Calculated properties

WV3Si2Ge2 (Pm), +3% shear deformation between [010] and [100] by DFT (PBEsol) -> average DOS within approximately ±0.2 eV of the Fermi level 0.653 states/eV per atom, total energy per atom referenced to zero strain 0.239 meV/atom, shearing stress 0.190 GPa
Ti3CrN4 (C2/m) by DFT (PBE) -> average DOS within approximately ±0.2 eV of the Fermi level 0.375 states/eV per atom, spin polarization near the Fermi level -23.95 %, max. atomic spin moment ms 1.597 μB
Sc2Ge2Te5 (P-3m1) by DFT-LDA -> bulk modulus B0 41 GPa
orthorhombic GeS (Pnma) by GW (G0W0 from PBE) -> calculated minimum vertical band gap 1.750 eV; vs experiment: smallest direct gap 1.6 eV (single crystal, room-temperature absorption)
Mg2PBr (R3m) by SevenNet-0+D3(BJ) (machine-learned potential) (remark: without LO-TO splitting) -> highest-frequency Γ mode without LO–TO splitting 424 cm⁻¹
InAlSbAs (P3m1) by PBE0 -> calculated energy band gap 0.84 eV
La2ScLuO6 (Pm) by RPBE -> calculated energy band gap 3.78 eV
PtS2 (P-3m1), biaxial ε∥ = -1%, (0001) plane by GFN1-xTB (tight binding) -> mean atomic volume 16.1 Å3/atom; vs experiment: unstrained PtS2 (P-3m1): volume 18.26 Å³/atom (diffraction)
TaNbP2 (P-6m2) by DFT (PBEsol) -> density ρ 8.973 g/cm³, average nearest-neighbor distance 2.521 Å, lattice constant a 3.288 Å, cell length c 6.637 Å, avg. NN distance at the P site (6 neighbors) 2.521 Å
TaNb2C3 (C2/c) by DFT (PBE) -> formation enthalpy -0.63 eV atom⁻¹
L12 SiNi3, at the lattice parameters of PtNi3 by DFT (PBEsol) -> average nearest-neighbor distance 2.545 Å, avg. NN distance at the Si site (12 neighbors) 2.545 Å
Ge2HfTiO6 (I4mm) by SevenNet-0 (machine-learned potential) -> mean atomic volume 13.3 Å3/atom
La2NiAlO6 (P4/mmm) by DFT-LDA -> average DOS within approximately ±0.2 eV of the Fermi level 0.102 states/eV per atom, spin polarization near the Fermi level 0.99 %
Mg2SSe (P3m1) by DFT (PBE) -> hole effective mass mh* harmonically averaged over directions 0.652 m_e
SmV4Cu3O12 (C2/m) by PBE+U -> lattice constant a 10.50 Å, unit cell dimension b 7.438 Å, cell length c 7.421 Å, lattice parameter β (conventional cell) 134.6 °
La2MnTiO6 (Fm-3m) by r2SCAN meta-GGA (remark: doubtful) -> formation enthalpy -3.22 eV atom⁻¹
NaCl-type CaTe by DFT (PBEsol) -> mean atomic volume 31.1 Å3/atom; vs experiment: volume 31.93 Å³/atom (diffraction)
AuAl (R-3m) by revPBE+D3(BJ) -> formation enthalpy -0.27 eV atom⁻¹; vs experiment: AuAl (phase not stated): formation enthalpy -77.4 kJ/mol (assumed ordered)
NbZrCrN3 (I4mm) by DFT (PBE) (remark: not the ground state) -> mean atomic volume 10.9 Å3/atom
SnSiO4 (C2), at p = 4 GPa by PET-OMat-S (machine-learned potential) -> mean atomic volume 15.8 Å3/atom
Pb4SSeTe2 (Pmm2), (001)-plane biaxial strain: +1.6%, cell clamped out of plane by PET-MAD-S 1.6 (machine-learned potential) -> total energy per atom referenced to zero strain 4.739 meV/atom, average in-plane stress (tensile positive) 1.440 GPa
Ti2GeSi3 (C222) by RPBE (remark: doubtful: the average over energy may be far from the value at the Fermi level itself, and can even change the other way) -> average DOS within approximately ±0.4 eV of the Fermi level 0.359 states/eV per atom
MnS (P63/mmc), under uniaxial strain of -2.4% in the [0001] direction by DFT (PBE) -> magnetic moment 0.00 μB per atom
HfTi3O8 (P-4m2), +4.5% shear deformation between [110] and [001] by MACE-MPA-0 (machine-learned potential) -> shearing stress 1.952 GPa
ferroelectric LiTaO3 (R3c) by DFT (PBE) -> lattice constant a 5.192 Å, cell length c 13.92 Å, density ρ 7.232 g/cm³, average nearest-neighbor distance 1.952 Å, distance from tantalum to the closest atom in its first coordination shell 1.923 Å, longest Ta bond length in the first coordination shell 2.091 Å; vs experiment: a = 5.153, c = 13.755 Å (rhombohedral), density 7.45 g/cm³ (3m, single crystal)
Sb4N5 (I4/m) by DFT-LDA (remark: doubtful: it includes the strain energy of another functional's geometry) -> formation enthalpy 0.46 eV atom⁻¹
15R-SiC (R3m), -1.2% biaxial strain in the (0001) plane by GFN1-xTB (tight binding) -> hole effective mass mh* harmonically averaged over directions 1.019 m_e, total energy per atom referenced to zero strain 5.102 meV/atom, average in-plane stress (tensile positive) -6.143 GPa; vs experiment: unstrained SiC (4H, P63mc): hole mass 1 m_e (density-of-states)
SrTi2B2O7 (R32) by r2SCAN0 -> magnetic moment 0.17 μB per atom
wurtzite MgTe (P63mc) by GW (G0W0 from PBE) -> calculated minimum vertical band gap 3.527 eV; vs experiment: band gap 3.49 eV (β, wurtzite, direct)
ZnSnN2 (P3m1) by PBE+D3 (remark: without LO-TO splitting) -> highest-frequency Γ mode without LO–TO splitting 580 cm⁻¹
FePd2Ni3 (P4mm) by MACE-MPA-0 (machine-learned potential) -> Hill-averaged shear modulus GH 74.98 GPa, Hill Young's modulus EH 197.6 GPa, elastic stiffness coefficient c11 291.5 GPa, elastic stiffness coefficient c12 97.57 GPa, elastic stiffness coefficient c13 158.1 GPa, elastic stiffness coefficient c33 216.8 GPa
alpha-quartz GeO2 (P3121) by DFT-LDA (remark: without LO-TO splitting) -> highest-frequency Γ mode without LO–TO splitting 914 cm⁻¹; vs experiment: highest zone-centre phonon 960 cm⁻¹ (Raman)